r2SCAN predicts that Bi3SbO2Te4 in Cm has a mean distance between the Te site and its first-shell neighbors of 3.327 Å.
MEAM (force field) predicts that L12 FePt₃ in #221 (+1.6% biaxial strain parallel to (001)) (remark: not the ground state) has an atomic volume of 14.3 Å³ per atom. As measured, unstrained FePt3 (Pm-3m) has a volume of 14.42 Å³/atom (diffraction).